First-principles data

Within r²SCAN+rVV10, B2 YIr is found to have a formation energy of -0.8 eV per atom. Measurements on YIr (Pm-3m) find a formation enthalpy of -132 kJ/mol (powder, direct synthesis calorimetry at 1473 K).
Within PBE0, MgBr2 (P-3m1) is found to have a formation energy of -1.7 eV per atom. When it is measured, the formation enthalpy is -517 kJ/mol, or -1.79 eV/atom (trigonal).
antifluorite Be2C was studied in DFT (PBEsol), where its formation energy equals -0.3 eV per atom. In the lab, it shows a formation enthalpy of -27.06 kcal/mol (298 K).
Within vdW-DF2, LaNi (Cmcm) is found to have a formation energy of -0.5 eV per atom. When it is measured, the formation enthalpy is -49.6 kJ/mol (298 K, high temperature calorimetry).